Computed values

At the DFT (PBEsol) level, VWSi2C4 [P3m1] (remark: without LO-TO splitting) shows a top optical phonon of 823 cm-1.

At the DFT (PBEsol) level, the Pd-Mg-Cu compound Pd2MgCu3 [No. 123] (using the Pd2AgCu3 cell parameters) shows a density of states within about 0.2 eV of the Fermi level of 0.338 states/eV per atom.

According to DFT (r2SCAN), indium gallium nitride (InGaN2) [No. 166] (under biaxial strain of +0.8% in the (10-10) plane) has a calculated smallest direct gap of 1.057 eV. In experiments on In0.5Ga0.5N (alloy, wurtzite, P63mc), the band gap is 1.75 eV (film, 295 K, optical absorption).

At the SevenNet-l3i5 (machine-learned potential) level, sodium lanthanum hafnium oxide (NaLaHf2O6) [No. 146] shows an elastic constant C44 of 61.18 GPa, a Poisson's ratio (Hill average) of 0.294, a longitudinal speed of sound in a polycrystal of 5.548 km/s, a transverse speed of sound in a polycrystal of 2.997 km/s and an elastic Debye temperature of 418.0 K.

According to DFT (PBEsol), SrAg3Ga2 [P6/mmm] has a density of states within about 0.2 eV of the Fermi level of 0.493 states/eV per atom, a Drude plasma energy (mean over directions) of 5.282 eV, a Drude plasma energy (in the basal plane) of 4.482 eV, a Drude plasma energy (along c) of 6.596 eV, a resistivity times mean free path, ρλ (mean over directions) of 13.71 10⁻¹⁶ Ω m² and a resistivity times mean free path, ρλ (in the basal plane) of 15.69 10⁻¹⁶ Ω m².

At the SevenNet-l3i5 (machine-learned potential) level, kesterite copper cadmium germanium selenide [No. 82] (remark: without LO-TO splitting) shows a top optical phonon of 231 cm-1. As measured, Cu2CdGeSe4 (Pmn21) has a highest zone-centre phonon of 277 cm⁻¹ (powder, 295 K, micro-Raman).

According to DFT (r2SCAN), the Zr-Mo-Ir compound ZrMoIr6 [No. 123] has a calculated band gap of 0.00 eV.

At the DFT (r2SCAN) level, CaSe (calcium selenide) [No. 160] shows a lowest optical phonon at the zone centre (negative if imaginary) of 104.8 cm⁻¹, a mean lattice thermal conductivity at 300 K of 5.492 W/(m K), a lattice thermal conductivity across the c axis at 300 K of 5.797 W/(m K), a lattice thermal conductivity along the c axis at 300 K of 4.881 W/(m K) and a mean lattice thermal conductivity at 300 K with a single isotope of each element of 5.745 W/(m K).

At the DFT (PBEsol) level, TiCrRu5Ir [Amm2] (at 16 GPa) shows a volume of 12.8 Å³/atom.

At the SCAN+rVV10 level, In2PdNi [P4/mmm] shows a calculated band gap of 0.00 eV.

At the SevenNet-0 (machine-learned potential) level, zirconium tantalum niobium oxide (Zr2TaNb5O12) [No. 1] shows a volume of 14.4 Å³/atom.

At the PBE0 level, Li2ClI [No. 122] shows a calculated band gap of 6.20 eV.

According to DFT (r2SCAN), barium ruthenium phosphide (BaRuP) [No. 129] (using the SrRuP cell parameters) has a calculated band gap of 0.00 eV.

At the hybrid DFT (HSE06) level, potassium bismuth hafnium oxide (KBiHf2O6) [No. 99] shows a calculated band gap of 4.56 eV.

According to WC, thallium silver rhodium hydride (Tl2AgRhH6) [No. 164] (remark: without LO-TO splitting) has a top optical phonon of 1815 cm-1.

At the LMBJ level, ZrGeO4 (zirconium germanate) [No. 65] shows a mean electron mass of 0.52 m_e.